First-principles data

| Formula | Space group | Case | Method | Result | measured |
|---|---|---|---|---|---|
| trigonal Bi$_{2}$SbSe$_{3}$ | No. 156 | +1% biaxial strain in the (0001) plane | PBE+D3(BJ) | perpendicular strain ε$_{⊥}$ along the (0001) normal -1.135 % | - |
| trigonal PtCuAl$_{3}$ | No. 156 | - | GGA-PBEsol | V/N 15 Å^3/atom | - |
| rhombohedral Li$_{7}$NbO$_{6}$ | No. 146 | +2% biaxial strain in the (10-10) plane | GGA-PBEsol | c 14.82 Å; crystallographic density D$_{x}$ 3.002 g/cm^3; average nearest-neighbor distance ⟨d$_{NN}$⟩ 1.928 Å; shortest O–neighbor distance in the first coordination shell 1.869 Å; distance from O to its farthest first-shell neighbor 2.115 Å; perpendicular strain ε$_{⊥}$ along the (10$\bar{1}$0) normal -1.471 % | - |
| orthorhombic SrCaSbI | No. 47 | - | PET-OMAD-S (machine-learned potential) | lowest ω$_{opt}$(Γ) (< 0 if imaginary) 43.81 cm-1 | - |
| wurtzite BP | No. 186 | - | WC | bulk modulus B 171 GPa | BP (zinc blende, F-43m): bulk modulus = 173 GPa (elastic measurements) |
| trigonal SnC$_{5}$ | No. 156 | - | r²SCAN | V/N 9 Å^3/atom | - |
| monoclinic Ga$_{3}$AlO$_{6}$ | No. 8 | +3% biaxial strain in the (001) plane | GLLB-SC | calculated minimum direct energy gap 4.249 eV | Al0.5Ga1.5O3 (alloy, monoclinic beta, C2/m): band gap = 5.15 eV (film, XPS energy loss onset) |
| stephanite (Ag$_{5}$SbS$_{4}$) | - | - | MACE-MPA-0 (machine-learned potential) | V/N 23 Å^3/atom | volume = 20.80 Å³/atom (diffraction) |
| rhombohedral TaZrSi$_{2}$ | No. 166 | -1% biaxial strain in the (0001) plane | GGA-PBEsol | V/N 18 Å^3/atom | - |
| monoclinic In$_{2}$GaSbAs$_{2}$ | No. 8 | - | PET-OMat-S (machine-learned potential) | V/N 30 Å^3/atom | - |
| YSc2Al2N5 | Cm | - | GGA-PBE | V/N 11 Å^3/atom | - |
| rhombohedral Cd$_{3}$Mg$_{4}$S$_{4}$Se$_{3}$ | No. 160 | - | LDA | m$_{e}$* 0.16 mₑ | - |